## RbDy2Ag3Te5 [Cmcm]
r2SCAN+rVV10 results
bulk modulus K: 37 GPa

## Cd4MnTe5 [I-4]
r2SCAN+rVV10 results
bulk modulus K: 43 GPa

## cubic AlRbO2 [Fd-3m]
r2SCAN results
bulk modulus K: 101 GPa

## Ni-diopside (NiCaSi2O6)
r2SCAN+U results
bulk modulus K: 125 GPa
expt.: bulk modulus 124 GPa (single crystal, single-crystal X-ray P-V data to 7.76 GPa)

## triclinic Bi2O5S [P1]
r2SCAN results
bulk modulus K: 49 GPa

## CdGe2O5 [P-1]
r2SCAN+rVV10 results
bulk modulus K: 150 GPa

## hexagonal FeMnLa3S7 [P6_3]
r2SCAN results
bulk modulus K: 60 GPa

## Zr3Al2N [P4132]
r2SCAN results
bulk modulus K: 149 GPa

## barium monoferrite (Fe2BaS4) [I4/m]
r2SCAN results
bulk modulus K: 31 GPa

## AgAsO2 [C2]
r2SCAN results
bulk modulus K: 48 GPa

## Ag2AsSe3 [Imm2]
r2SCAN results
bulk modulus K: 42 GPa

## tetragonal RuMoNb3 [I4mm]
r2SCAN+rVV10 results
bulk modulus K: 231 GPa

## orthorhombic Co2Ge [Pnma]
r2SCAN results
bulk modulus K: 202 GPa

## rhombohedral Ga4HgP4Se [R3m]
r2SCAN results
bulk modulus K: 79 GPa

## CsCu5S3 [Pmma]
r2SCAN results
bulk modulus K: 41 GPa

## orthorhombic K2SiN2 [Ibam]
r2SCAN results
bulk modulus K: 47 GPa